WO6S in #7 by DFT-r2SCAN → electronic part of the relative permittivity (εel) 3.49
Na2AgAlP2 in Ibam by DFT-r2SCAN → electronic part of the relative permittivity (εel) 7.57, frequency of the softest optical mode at the Brillouin-zone center 63 cm^-1, maximum phonon frequency ω_max at Γ (with NAC) 424 cm^-1
Ti2HoKO6 in #12 by DFT-r2SCAN → electronic part of the relative permittivity (εel) 5.63, frequency of the softest optical mode at the Brillouin-zone center 38 cm^-1, maximum phonon frequency ω_max at Γ (with NAC) 825 cm^-1, average frequency of the IR-active modes 44 cm^-1
BiTeCl in #11 by DFT-r2SCAN → electronic part of the relative permittivity (εel) 7.91
Li2Si3O7 in #36 by DFT-r2SCAN → electronic part of the relative permittivity (εel) 2.42
Rb2NaTlF6 in Fm-3m by DFT-r2SCAN → electronic part of the relative permittivity (εel) 2.19, frequency of the softest optical mode at the Brillouin-zone center -33 cm^-1, maximum phonon frequency ω_max at Γ (with NAC) 491 cm^-1
ScLiO2 in #141 by DFT-r2SCAN → electronic part of the relative permittivity (εel) 3.94, lowest optical phonon frequency 149 cm^-1, maximum phonon frequency ω_max at Γ (with NAC) 763 cm^-1, largest principal refractive index 1.99, maximum principal-axis Born charge Z* for Sc 3.96 e
MgLiSCl in #31 by DFT-r2SCAN → electronic part of the relative permittivity (εel) 3.03, frequency of the softest optical mode at the Brillouin-zone center 79 cm^-1, maximum phonon frequency ω_max at Γ (with NAC) 452 cm^-1
PtBa2Te in #166 by DFT-r2SCAN → electronic part of the relative permittivity (εel) 7.43
BiTeBr in #62 by DFT-r2SCAN → electronic part of the relative permittivity (εel) 9.21
RaLiCl3 in #127 by DFT-r2SCAN → electronic part of the relative permittivity (εel) 3.13, frequency of the softest optical mode at the Brillouin-zone center 26 cm^-1, maximum phonon frequency ω_max at Γ (with NAC) 337 cm^-1, average frequency of the IR-active modes 52 cm^-1
demicheleite-(I) (BiSI) in #62 by DFT-r2SCAN → electronic part of the relative permittivity (εel) 8.68
LaRbO2 in #166 by DFT-HSE06 → electronic part of the relative permittivity (εel) 3.37, lowest optical phonon frequency 61 cm^-1, maximum phonon frequency ω_max 479 cm^-1
PrInO3 in Pnma by DFT-r2SCAN → electronic part of the relative permittivity (εel) 4.43, frequency of the softest optical mode at the Brillouin-zone center 71 cm^-1, maximum phonon frequency ω_max at Γ (with NAC) 617 cm^-1, average frequency of the IR-active modes 177 cm^-1
TlLu(SO4)2 in P-3 by DFT-r2SCAN → electronic part of the relative permittivity (εel) 2.80
B2O3 in #145 by DFT-r2SCAN → electronic part of the relative permittivity (εel) 2.94, lowest optical phonon frequency 170 cm^-1, maximum phonon frequency ω_max at Γ (with NAC) 1417 cm^-1, width of the range with a negative dielectric constant within the 770–1250 cm⁻¹ window 162 cm^-1
PON in #9 by DFT-HSE06 → electronic part of the relative permittivity (εel) 2.91, frequency of the softest optical mode at the Brillouin-zone center 213 cm^-1, maximum phonon frequency ω_max at Γ (with NAC) 1520 cm^-1
ZnRb6Te4 in #186 by DFT-r2SCAN → electronic part of the relative permittivity (εel) 3.97
AsTeI in #62 by DFT-r2SCAN → electronic part of the relative permittivity (εel) 13.23
CsV3O12SeTe in #173 by DFT-r2SCAN → electronic part of the relative permittivity (εel) 4.41, frequency of the softest optical mode at the Brillouin-zone center 51 cm^-1, maximum phonon frequency ω_max at Γ (with NAC) 971 cm^-1, average frequency of the IR-active modes 149 cm^-1
galena (PbS) in #225 by DFT-r2SCAN → electronic part of the relative permittivity (εel) 14.36; vs experimental value: electronic permittivity 17.2
Th2SiP6O21 in #2 by DFT-r2SCAN → electronic part of the relative permittivity (εel) 2.63, frequency of the softest optical mode at the Brillouin-zone center 61 cm^-1, maximum phonon frequency ω_max at Γ (with NAC) 1267 cm^-1
Zr6Cs12AsF33 in #1 by DFT-r2SCAN → electronic part of the relative permittivity (εel) 2.62, lowest optical phonon frequency 23 cm^-1, maximum phonon frequency ω_max at Γ (with NAC) 568 cm^-1, maximum principal-axis Born charge Z* for Zr 11.27 e, largest principal refractive index 1.75
VCu3O4 in #31 by DFT-r2SCAN → electronic part of the relative permittivity (εel) 9.65, frequency of the softest optical mode at the Brillouin-zone center 53 cm^-1, maximum phonon frequency ω_max at Γ (with NAC) 780 cm^-1
SrCs2Cl4 in #122 by DFT-r2SCAN → electronic part of the relative permittivity (εel) 2.74
Th2SiN4 in Fddd by DFT-r2SCAN → electronic part of the relative permittivity (εel) 6.94, frequency of the softest optical mode at the Brillouin-zone center 62 cm^-1, maximum phonon frequency ω_max at Γ (with NAC) 818 cm^-1, average frequency of the IR-active modes 176 cm^-1
NaLiZnCl4 in Pna21 by DFT-r2SCAN → electronic part of the relative permittivity (εel) 2.49
delafossite CuGaO2 in R-3m by DFT-HSE06 → electronic part of the relative permittivity (εel) 4.74, frequency of the softest optical mode at the Brillouin-zone center 130 cm^-1, maximum phonon frequency ω_max at Γ (with NAC) 764 cm^-1
Pd3Cs2S4 in #69 by DFT-r2SCAN → electronic part of the relative permittivity (εel) 6.04
ScSCNCl2 in #2 by DFT-r2SCAN → electronic part of the relative permittivity (εel) 3.38
InRhNbLi in #216 by DFT-r2SCAN → electronic part of the relative permittivity (εel) 24.64, frequency of the softest optical mode at the Brillouin-zone center 179 cm^-1, maximum phonon frequency ω_max at Γ (with NAC) 415 cm^-1
Sb2TeSe2 in #164 by DFT-r2SCAN → electronic part of the relative permittivity (εel) 22.49